First-principles data

orthorhombic Al5PAs3Sb (#44) / HSE06 / formation energy per atom: -0.55 eV per atom
OI-hafnium oxide, -1% uniaxial deformation along [100] / r2SCAN / energy difference ΔE with respect to the unstrained lattice: 1.317 meV/atom / uniaxial stress σ (positive in tension): -3.560 GPa
tetragonal Ni9CrSc2 (#123) / r2SCAN / DOS within ~0.4 eV of E_F: 0.866 states/eV per atom / spin polarization ratio near the Fermi energy: 53.39 % / maximum local spin moment: 2.593 μ_B
monoclinic BiAc2Li4K2Sb3 (#8), fixed Rb2Li4Ac2BiSb3 cell / HSE06 / computed minimum direct band gap: 1.103 eV
orthorhombic AlAg3La2 (#69), +6.75% [001]/[010] shear strain / PET-OMat-S (machine-learned potential) / energy difference ΔE with respect to the unstrained lattice: 8.551 meV/atom / shear component of the stress tensor: 1.681 GPa
MnPtSe3S (Pm), spins parallel / rev-vdW-DF2 / maximum local spin moment: 2.776 μ_B
monoclinic Al3Ga5As8 (#8) / r2SCAN / atomic volume: 22.8 Å³ per atom
Mn2Pd4InSn (R-3m), spins ferromagnetic / LDA / DOS within ~0.4 eV of E_F: 0.514 states/eV per atom / spin polarization ratio near the Fermi energy: -24.77 % / maximum local spin moment: 3.649 μ_B
orthorhombic H4NiO2I2 (#53), under an applied pressure of 2.5 GPa / HSE06 / threshold energy for strong absorption (10 per micrometer): 3.526 eV / R(589 nm): 12.79 % / RI at 589 nm: 2.113 / extinction coefficient k at 589 nm: 0.000 / extinction coefficient k at 193 nm: 0.190
monoclinic Fe2La3Ge4 (#12), +3.6% [100]/[010] shear strain / MACE-MPA-0 (machine-learned potential) / energy difference ΔE with respect to the unstrained lattice: 4.084 meV/atom / shear component of the stress tensor: 1.662 GPa
hexagonal LiICl2 (#194), under an applied pressure of 1 GPa / PBEsol / threshold energy for strong absorption (10 per micrometer): 3.170 eV / R(589 nm): 17.57 % / RI at 589 nm: 2.440 / extinction coefficient k at 589 nm: 0.082 / RI at 193 nm: 1.655 / extinction coefficient k at 193 nm: 0.230
rhombohedral cadmium metastannate (CdSnO3) (#167), biaxial ε_∥ = +1%, (0001) plane / PBEsol / threshold energy for strong absorption (10 per micrometer): 2.689 eV / R(589 nm): 17.89 % / RI at 589 nm: 2.422 / extinction coefficient k at 589 nm: 0.299 / RI at 193 nm: 2.038 / extinction coefficient k at 193 nm: 0.920
rhombohedral ZnIr4Sc3 (#166) / PET-OMat-S (machine-learned potential) / incompressibility: 165 GPa
HfZr2Pt2NiAl3 (Cm) / HSE06 (remark: doubtful: it includes the strain energy of another functional's geometry) / formation energy per atom: -1.05 eV per atom
cubic Fe13Ge3 (#221) / PBEsol / atomic volume: 11.1 Å³ per atom
orthorhombic C2N2S (#64) / DSH / computed band-gap energy: 7.59 eV
monoclinic NiIrMo (#11) / WC / computed band-gap energy: 0.00 eV
hexagonal indium monoselenide (InSe) (#186) / PET-OMat-S+D3(BJ) (machine-learned potential) / elastic stiffness coefficient c44: 9.47 GPa / Hill-averaged Poisson ratio: 0.283
tetragonal InLaCa2Si (#107), biaxial ε_∥ = -0.5%, (001) plane / r2SCAN / unit-cell edge length a: 4.647 angstrom / unit-cell edge length c: 13.65 angstrom / crystallographic density D_x: 4.078 g/cc / average nearest-neighbor distance: 2.955 angstrom / minimum distance from In to its nearest neighbors: 2.611 angstrom / first-shell In bond distance (max.): 2.611 angstrom
tetragonal Al4NiTiRu2 (#99) / PET-OMat-S (machine-learned potential) / formation energy per atom: -0.59 eV per atom
orthorhombic Zn3Cu2PdSc2Hf (#38) / PBEsol / DOS within ~0.2 eV of E_F: 0.740 states/eV per atom
C6H12AgN2O8 (P-1) / rVV10 / atomic volume: 9.2 Å³ per atom
triclinic C6H4F8N2O6 (#2) / PET-OMat-S+D3(BJ) (machine-learned potential) / atomic volume: 11.4 Å³ per atom [experiment: volume = 11.69 Å³/atom (293 K, diffraction)]
hexagonal Al3PdCo2Zr3 (#189) / LDA / DOS within ~0.2 eV of E_F: 0.561 states/eV per atom
hexagonal CrV2B6 (#191) / LDA (remark: doubtful) / formation energy per atom: -0.66 eV per atom
rhombohedral IrBa4S6 (#167) / PBEsol / atomic volume: 25.9 Å³ per atom
tetragonal Zn2LaSbAs (#129) / r2SCAN+SOC / atomic volume: 22.7 Å³ per atom
tetragonal Al3NiPt2 (#115), under an applied pressure of 12 GPa / r2SCAN / unit-cell edge length a: 3.965 angstrom / unit-cell edge length c: 5.860 angstrom / crystallographic density D_x: 9.552 g/cc / average nearest-neighbor distance: 2.464 angstrom / minimum distance from Ni to its nearest neighbors: 2.468 angstrom / first-shell Ni bond distance (max.): 2.468 angstrom
orthorhombic Ti4CN3 (#65), +0.8% uniaxial deformation along [010] / PBEsol / DOS within ~0.2 eV of E_F: 0.363 states/eV per atom / energy difference ΔE with respect to the unstrained lattice: 0.930 meV/atom / uniaxial stress σ (positive in tension): 4.298 GPa
cubic GdLa6Se8 (#225) / HSE06 / formation energy per atom: -2.20 eV per atom
hexagonal Ag2Sr2PSb (#187), biaxial ε_∥ = +4.5%, (10-10) plane / BLYP / DOS within ~0.2 eV of E_F: 0.058 states/eV per atom
tetragonal Ta2PbK2O7 (#139) / SevenNet-0 (machine-learned potential) (remark: without LO-TO splitting) / top zone-centre optical mode: 776 cm-1